Calculated properties

Task: estimate the PET-OMAD-S (machine-learned potential) result for the Mg-Y-Ag compound MgY₂Ag [I4̄m2].
Answer: volume per atom 24.6 Å^3/atom

Task: estimate the r²SCAN result for HgMoO4 [C2/c].
Answer: volume per atom 13.8 Å^3/atom
In the lab, HgMoO4 (C2/c) shows a volume of 13.58 Å³/atom (diffraction).

Task: estimate the PET-OMat-S (machine-learned potential) result for ordered GeS₀.₇₅Te₀.₂₅ [C2/c] (remark: doubtful: it relaxed to a cell whose proportions differ from the given one's by over 8%).
Answer: volume per atom 23.9 Å^3/atom

Q: What does PBEsol give for Hf₂RuPdP₂ (hafnium ruthenium palladium phosphide) [Pmm2]?
A: The volume per atom is 17.3 Å^3/atom.

Q: What does r²SCAN+D3(BJ) give for CBrN [Pmmn] (biaxial ε_∥ = +0.8%, (010) plane)?
A: The volume per atom is 22.0 Å^3/atom.

Task: estimate the GFN1-xTB (tight binding) result for Al₅Ga₂P₆As [R3m] (at 4 GPa).
Answer: volume per atom 20.7 Å^3/atom

Q: What does EAM (force field) give for the Ta-Au compound Ta₅Au [C2/m] (remark: doubtful: it relaxed to a cell whose proportions differ from the given one's by over 8%)?
A: The volume per atom is 18.3 Å^3/atom.

Task: estimate the PBE0 result for Mg₂NaAlSe₄ (magnesium sodium aluminum selenide) [I4̄2m].
Answer: volume per atom 26.4 Å^3/atom

Task: estimate the PET-OMat-S (machine-learned potential) result for Cs₄Au₂BiP (cesium gold bismuth phosphide) [Amm2].
Answer: volume per atom 41.9 Å^3/atom

Q: What does PBEsol give for NiSiP₂ [P4̄m2]?
A: The volume per atom is 16.5 Å^3/atom.

Q: What does HSE06 give for Pt₂Pd₃Si₄ (platinum palladium silicide) [P3m1] (at 5 GPa)?
A: The volume per atom is 15.4 Å^3/atom.

Q: What does PBEsol give for FePbGe (iron lead germanide) [P4/mbm]?
A: The volume per atom is 17.4 Å^3/atom.